Computed values

With PET-MAD-S 1.6+D3(BJ) (machine-learned potential), we obtain for Hf2ZrS2Se4 (Cm) (remark: without LO-TO splitting) a maximum zone-center phonon frequency (no LO-TO splitting) of 297 1/cm.

With DFT (r2SCAN), we obtain for a free-standing 2D crystal of CrCl3 (remark: without LO-TO splitting) a maximum zone-center phonon frequency (no LO-TO splitting) of 394 1/cm.

Calculations on zinc-blende InP (F-43m) (+1% biaxial strain in the (001) plane) with DFT-PBEsol (remark: without LO-TO splitting) yield a maximum zone-center phonon frequency (no LO-TO splitting) of 296 1/cm. Experiment gives InP (F-43m) a highest zone-centre phonon of 304 cm⁻¹ (at room temperature, by Raman scattering, on a single crystal).

With rev-vdW-DF2, we obtain for SnZnO2 (P4mm) (remark: without LO-TO splitting) a maximum zone-center phonon frequency (no LO-TO splitting) of 520 1/cm.

With Stillinger-Weber (force field), we obtain for HgZn5S6 (P3m1) (remark: without LO-TO splitting) a maximum zone-center phonon frequency (no LO-TO splitting) of 465 1/cm.

With DFT-PBEsol, we obtain for ScAlN2 (P4/mmm) (remark: without LO-TO splitting) a maximum zone-center phonon frequency (no LO-TO splitting) of 637 1/cm.

Calculations on CdCO3 (R-3c) (on the lattice of ZnCO3) with DFT-PBE (remark: without LO-TO splitting) yield a maximum zone-center phonon frequency (no LO-TO splitting) of 1516 1/cm. Experimentally, unstrained CdCO3 (R-3c) has a highest zone-centre phonon of 1393 cm⁻¹ (powder, Raman at ambient conditions).

With rSCAN, we obtain for a free-standing 2D crystal of GeSe (remark: without LO-TO splitting) a maximum zone-center phonon frequency (no LO-TO splitting) of 286 1/cm.